| crystal | space group | theory | V/N [A^3/atom] | lab value |
|---|---|---|---|---|
| Ni$_{5}$O$_{6}$ | C2/m, monoclinic | r2SCAN+U+rVV10 | 10 | - |
| Ta$_{2}$NbTe$_{6}$ | C2/m, monoclinic | r2SCAN+D4 | 27 | - |
| CdInSbTe | R3m | r2SCAN+rVV10 | 35 | - |
| Cu$_{2}$GeSe$_{2}$S | Cmc2$_{1}$, orthorhombic | r2SCAN+rVV10 | 20 | - |
| Mg$_{4}$Ag$_{5}$Cd | P4/mmm, tetragonal | r2SCAN | 18 | - |
| BaPd$_{3}$Ag$_{2}$ | Cmmm, orthorhombic | r2SCAN | 20 | - |
| hcp elemental barium | - | r2SCAN | 66 | Ba (Im-3m): volume = 63.44 Å³/atom (300 K, diffraction) |
| BaSrSiS$_{4}$ | P2$_{1}$/c, monoclinic | r2SCAN | 25 | - |
| Zr$_{8}$Ge$_{7}$MoO$_{32}$ | I-4, tetragonal | HSE06 | 10 | - |
| HfTa2GeC2 | P63/mmc | r2SCAN | 14 | - |
| Y5InTe4 | Immm | r2SCAN+rVV10 | 29 | - |
| Ba$_{3}$BiO | Pm-3m, cubic | r2SCAN+rVV10 | 32 | - |
| MgNi2O4 | I41/amd | r2SCAN | 10 | - |
| PdPtSi2 | P21/m | r2SCAN | 15 | - |
| Zr3Tc2Al | P4/mmm | r2SCAN | 18 | - |
| Ca$_{3}$Au$_{4}$ | R-3, rhombohedral | r2SCAN+rVV10 | 23 | - |